Computed values

Compound, Space group, Case, Theory, Result, measured
Mg3 O4 Zn1, "C2/m, #12", +1.6% equibiaxial strain in (010), PBEsol, volume 9.7 Å³/atom, -
rock-salt GaN, Fm-3m, +2% uniaxial strain along [001], r2SCAN0, computed band gap 2.78 eV, "unstrained GaN (wurtzite, P63mc): band gap = 3.4 eV (optical)"